First-principles data

Crystal	Space group	System	Functional	Calculated lowest direct bandgap [eV]	expt.
SnGeSeTe	-	sheet, +1.6% uniaxial strain along a shortest lattice vector	HSE06@PBE	0.981	-
GeSi11	Cm	-	GGA-PBEsol	0.542	-
spinel cadmium indium oxide	-	(001) biaxial strain, ε = +2.4%	HSE06@PBE	2.153	-
trigonal Cu<sub>2</sub>InScO<sub>4</sub>	P-3m1, #164	-	GW (G₀W₀@PBEsol)	1.996	-
tetragonal SrTi<sub>2</sub>PbO<sub>6</sub>	P4/mmm, #123	under 2 GPa	r2SCAN+rVV10	2.469	-
monoclinic TaVO<sub>5</sub>	Pm, #6	-	vdW-DF-C09	1.262	-
BiTe2	C2/m	-	HSE06@PBE	0.707	-
monoclinic ordered Sc<sub>0.5</sub>In<sub>0.25</sub>Al<sub>0.25</sub>N	P2/m, #10	-	GW (G₀W₀@PBE)	2.715	-
cubic In<sub>2</sub>Sn<sub>2</sub>O<sub>7</sub>	Fd-3m, #227	under 6 GPa	HSE06@PBE	2.192	-
YInAlN3	C2/m	-	WC	1.839	-
monoclinic GeZr<sub>2</sub>O<sub>6</sub>	C2, #5	-	r2SCAN0	7.163	-
orthorhombic Pb<sub>2</sub>BiTaO<sub>6</sub>	Amm2, #38	(100) biaxial strain, ε = +3%	GGA-PBEsol	2.092	-
tetragonal titanium(IV) oxybromide (TiOBr<sub>2</sub>)	P4/mmm, #123	-	HSE	1.649	-
2H-copper aluminum dioxide	-	-	WC	2.496	-
monoclinic Ga<sub>5</sub>AlN<sub>6</sub>	Cm, #8	under biaxial strain of +4.5% in the (100) plane, other dimensions fixed	GGA-PBE	1.289	-
Cd2SSe	Cm	+4.5% shear strain between [100] and [010]	r²SCAN	1.185	-
PbGeTi2O6	P4/mmm	at 10 GPa	DFT-LDA	1.756	-
tetragonal Ba<sub>2</sub>ZrSnO<sub>6</sub>	P4/mmm, #123	under 4 GPa	GGA-PBE	3.740	BaZr0.5Sn0.5O3 (alloy, Pm-3m) at ambient pressure: band gap = 4.2 eV (UV-vis diffuse reflectance at room temperature)
HfZr2TiO8	C222	+2% biaxial strain in the (001) plane	HSE	4.606	-
trigonal indium trichloride (InCl<sub>3</sub>)	P-3m1, #164	under 12 GPa	DFT-LDA	1.248	-
alpha-quartz silicon(IV) oxide	-	under biaxial strain of +1.6% in the (0001) plane, other dimensions fixed	PBE0@PBE	8.519	unstrained SiO2 (P42/mnm): optical gap = 8.75 eV (single crystal, 290 K, optical absorption threshold)
trigonal magnesium tin nitride (MgSnN<sub>2</sub>)	P3m1, #156	-	HSE	0.757	MgSnN2 (alloy, Fm-3m): band gap = 2.3 eV
4H-carborundum	-	(11-20) biaxial strain, ε = -1%	GGA-PBEsol	3.236	unstrained SiC (3C, F-43m): smallest direct gap = 5.8 eV (X5v-X1c critical point transition, assigned with band calculation, reflectivity)
hexagonal GST225	-	-	rev-vdW-DF2	0.268	optical gap = 0.5 eV (hexagonal)